Computed values

K2LiScBr6 in I4/m, tetragonal, +1.5% biaxial strain in the (001) plane by PBEsol => calculated minimum direct energy gap 3.095 eV
LaNi2S4 in I41/a, tetragonal, spins alternating (110) planes by HSE06 (remark: doubtful) => calculated minimum direct energy gap 0.984 eV
C3H12AlN in R3m, rhombohedral by r²SCAN+D3(BJ) => calculated minimum direct energy gap 6.016 eV
Lu2O3 in Cmcm, orthorhombic, -2% biaxial strain in the (010) plane by LDA => calculated minimum direct energy gap 2.308 eV; vs experiment: unstrained Lu2O3 (cubic, Ia-3): band gap = 5.8 eV
Mg2ZrPbO6 in R3, +1% biaxial strain in the (0001) plane by RS-DDH => calculated minimum direct energy gap 4.428 eV
B8 BaO, on the lattice of RaO by HSE06 => calculated minimum direct energy gap 3.857 eV, median energy of optical excitations 8.570 eV; vs experiment: unstrained BaO (NaCl type, Fm-3m): smallest direct gap = 3.98 eV (single crystal, 2 K, direct gap at X point)
NaLi2AcBi2 in P-3m1, trigonal by HSE06 => calculated minimum direct energy gap 1.365 eV
ordered Mg0.4Cd0.4Hg0.2Te in Cm, monoclinic, +1% biaxial strain in the (001) plane by HSE06 => calculated minimum direct energy gap 1.706 eV
MgSnZnSe3 in P3m1, trigonal by r²SCAN (remark: doubtful: the gap is so narrow that the bands may be crossed or inverted) => calculated minimum direct energy gap 0.983 eV
Sc2In2Al3N7 in Cm, -1.6% uniaxial strain along [010] by HSE06 => calculated minimum direct energy gap 3.481 eV
WSe2 in P-6m2, hexagonal, -1.5% biaxial strain in the (0001) plane by HSE06+D3 => calculated minimum direct energy gap 2.325 eV, E_strain 7.538 meV atom⁻¹, direction-averaged in-plane stress σip (positive for tension) -3.886 GPa; vs experiment: unstrained WSe2 (P63/mmc): smallest direct gap = 1.62 eV (spectroscopic ellipsometry)
C4H9NO2Se in P-1, triclinic, -1% uniaxial strain along [010] by r²SCAN+D3(BJ) => calculated minimum direct energy gap 4.381 eV
argyrodite Li6PO5Cl by HSE06 => calculated minimum direct energy gap 7.324 eV, median energy of optical excitations 12.75 eV
Y4C3 in I-43d, at 1.5 GPa by evGW@r²SCAN => calculated minimum direct energy gap 0.870 eV
Si2HCl5 in P21/c, monoclinic, +2.4% uniaxial strain along [001] by r²SCAN+D3(BJ) => calculated minimum direct energy gap 5.303 eV
C6H8B2O4 in P-1, triclinic, +2.4% biaxial strain in the (010) plane by evGW@r²SCAN => calculated minimum direct energy gap 6.692 eV
In3Al4P4As3 in R3m, rhombohedral by vdW-DF-cx => calculated minimum direct energy gap 0.892 eV
4H-SiC in P63mc, hexagonal, started as P63mc (form 2) by B3LYP => calculated minimum direct energy gap 5.030 eV; vs experiment: SiC (cubic, F-43m): smallest direct gap = 6.0 eV (300 K)
Ga5AlP2Sb4 in C2, monoclinic, -2.4% biaxial strain in the (001) plane by HSE06 => calculated minimum direct energy gap 1.237 eV
Cs2SiS3 in C2/m, monoclinic by HSE12s => calculated minimum direct energy gap 4.085 eV
Li6TaBiO8 in Fmm2, -3% uniaxial strain along [010], other dimensions held by HSE06 => calculated minimum direct energy gap 3.996 eV, E_strain 5.289 meV atom⁻¹, uniaxial tensile stress (negative in compression) -5.982 GPa
Y2Si2O7 in Fd-3m, cubic, -0.5% uniaxial strain along [110] by HSE12s => calculated minimum direct energy gap 7.181 eV
BiAs2InSe2Te4 in Pm, monoclinic, +3% biaxial strain in the (001) plane by LDA (remark: doubtful: the gap is so narrow that the bands may be crossed or inverted) => calculated minimum direct energy gap 0.304 eV
ZrSn2O6 in P-31m, trigonal by evGW0@PBEsol => calculated minimum direct energy gap 5.046 eV